Crystal; Symmetry; Case; experiment; Method; Remark; Result
Mg2Sc2S2Se3; P-3m1; on the lattice of Mg2Ga2S2Se3; -; PET-OMat-S+D3(BJ) (machine-learned potential); -; lowest q = 0 optical phonon frequency ν_opt (minus sign if imaginary) -47.24 cm⁻¹
hexagonal PtS2; P6_3mc; -; PtS2 (P-3m1): volume = 18.26 Å³/atom (diffraction); r2SCAN+rVV10; -; volume per atom 19.3 Å^3/atom
cubic Hf3TaC; Pm-3m; -; -; MACE-MPA-0 (machine-learned potential); without LO-TO splitting; highest-frequency Γ mode without LO–TO splitting 447 cm⁻¹
LaPO4; I41/a; -; -; hybrid DFT (HSE06); -; Debye temperature ΘD from the average sound velocity 425.8 K
tetragonal BaHgF4; P4/mmm; -; -; AK13; -; "relative permittivity εr (electronic contribution, averaged over directions) 2.610; strong-absorption edge at α = 10 × 10⁴ cm⁻¹ 4.463 eV; power reflection coefficient at 589 nm 5.619 %; refractive index at 589 nm 1.621; optical extinction coefficient at a wavelength of 589 nm 0.000; refractive index at 193 nm 1.219"
orthorhombic NbTa2Mo3; Cmm2; -; -; SevenNet-l3i5 (machine-learned potential); -; "G_VRH 27.05 GPa; isotropic Young's modulus in the Voigt–Reuss–Hill (VRH) scheme 77.95 GPa; Hill-averaged Poisson ratio 0.441; longitudinal sound speed in the polycrystalline material 4.591 km/s; shear sound speed (polycrystalline) 1.494 km/s; Debye temperature ΘD from the average sound velocity 197.1 K"
orthorhombic Al6P2As3Sb; Pmm2; -; -; DFT (r2SCAN); -; "lowest q = 0 optical phonon frequency ν_opt (minus sign if imaginary) 64.57 cm⁻¹; orientation-averaged phonon thermal conductivity at 300 K 33.57 W m-1 K-1; mean κ_lat of the monoisotopic crystal at T = 300 K 33.84 W m-1 K-1"
tetragonal Ta2V2GeSi; P4mm; -; -; PET-MAD-S 1.6 (machine-learned potential); -; E_f -0.54 eV atom⁻¹